DFT results

| Compound | Symmetry | Theory | Remark | Highest optical phonon frequency at Γ [1/cm] | expt. |
|---|---|---|---|---|---|
| BaSrHf2O6 | Cmcm | DFT (r2SCAN) | without LO-TO splitting | 818 | - |
| K2AlF5 | P4/mmm | DFT (r2SCAN) | without LO-TO splitting | 639 | - |
| Rb2WMo2O10 | P2_12_12_1 | DFT (r2SCAN) | without LO-TO splitting | 996 | - |
| Ra4PtSe3 | Pm-3m | r2SCAN+rVV10 | without LO-TO splitting | 117 | - |
| BaNdO(BO3) | Pm | DFT (r2SCAN) | without LO-TO splitting | 1365 | - |
| LiSCN | C2/m | DFT (r2SCAN) | without LO-TO splitting | 2110 | - |
| Ta2O3(C2O4)2 | Cmmm | r2SCAN+D4 | without LO-TO splitting | 1751 | - |
| ZnSiO3 ilmenite | - | DFT (r2SCAN) | without LO-TO splitting | 794 | - |
| KBr2(ClO2) | C2 | DFT (r2SCAN) | without LO-TO splitting | 846 | - |
| Cs2TlVO4 | Imm2 | DFT (r2SCAN) | without LO-TO splitting | 841 | - |
| Li2O2 | P-6m2 | DFT (r2SCAN) | without LO-TO splitting | 841 | Li2O2 (P63/mmc): highest zone-centre phonon 790 cm⁻¹ (powder, Raman) |
| CsCuMgS2 | I-4m2 | r2SCAN+rVV10 | without LO-TO splitting | 360 | - |
| KAsTe2 | R-3m | r2SCAN+rVV10 | without LO-TO splitting | 187 | - |
| NaLiV2O6 | C2/c | DFT (r2SCAN) | without LO-TO splitting | 988 | - |
| YP2O6F | I2_12_12_1 | DFT-LDA | without LO-TO splitting | 1315 | - |
| TaNS | Pmmn | DFT (r2SCAN) | without LO-TO splitting | 727 | - |